sulfur monoxide (space group C2221) by r2SCAN+rVV10 -> total magnetic moment per atom 0.00 μB per atom
TiMn2 (space group Cmcm) by DFT-r2SCAN -> mean atomic volume 14.1 Å3/atom; vs expt.: TiMn2 (P63/mmc): volume 13.27 Å³/atom (diffraction)
Li2GeO3 (space group Cmc21) by r2SCANh -> calculated Eg (direct) 5.57 eV, crystallographic density Dx 3.55 g cm⁻³; vs expt.: optical gap 6.0 eV, density 3.53 g/cm³ (294 K)
NiPd9Sn2 (space group P-3m1), double counting: fixed, bands: r2scan, kelvin: 600 by r2SCAN+DMFT at 600 K with a fixed double counting, paramagnetic -> charge gap of the paramagnetic DMFT solution 0.0 eV, largest dynamically screened local magnetic moment along a single axis in the paramagnetic phase (DMFT) 0.70 μB, largest instantaneous local magnetic moment along one axis from DMFT 1.04 μB
Y2Ge3N4 (space group P21) by DFT-r2SCAN -> ΔHf -0.67 eV per atom
YRhH6 (space group R-3m) by DFT-r2SCAN -> total magnetic moment per atom 0.00 μB per atom
Cu2Fe3CrO8 (space group P2221) by DFT-r2SCAN -> crystallographic density Dx 5.44 g cm⁻³, energy relative to competing phases 30 meV atom⁻¹, cohesive energy (E_coh) 4.96 eV per atom
Co2Zr2TaN5 (space group P-1) by DFT-r2SCAN -> site magnetic moment (max.) 2.18 μB, saturation magnetization 0.00 T, absolute spin polarisation at the Fermi level 0.00 %, ferromagnetic stabilization energy relative to the lowest competing magnetic order -115 meV per magnetic atom
Mo7Si3 (space group P42/mmc) by DFT-r2SCAN -> total magnetic moment per atom 0.00 μB per atom
Li5MgNi2ScIrO10 (space group C2) by DFT-r2SCAN -> modulus of rigidity (G) 88 GPa, modulus of elasticity 213 GPa
Fe2Se3 (space group Imm2) by DFT-HSE06 -> calculated Eg (direct) 1.80 eV
Bi4Te5 (space group P-3m1) by r2SCAN+rVV10 -> mean atomic volume 34.1 Å3/atom
yttrium orthovanadate (space group I41/amd) by r2SCAN+rVV10 -> modulus of rigidity (G) 53 GPa, modulus of elasticity 142 GPa; vs expt.: Young's modulus 133 GPa
Mg2MnVO4 (space group I-4m2) by r2SCAN+U -> modulus of rigidity (G) 107 GPa, modulus of elasticity 264 GPa
SrCu2F6 (space group C2/c) by DFT-r2SCAN -> ΔHf -2.62 eV per atom
AlMo(BO3)2 (space group R32) by r2SCAN+U -> modulus of rigidity (G) 110 GPa, modulus of elasticity 281 GPa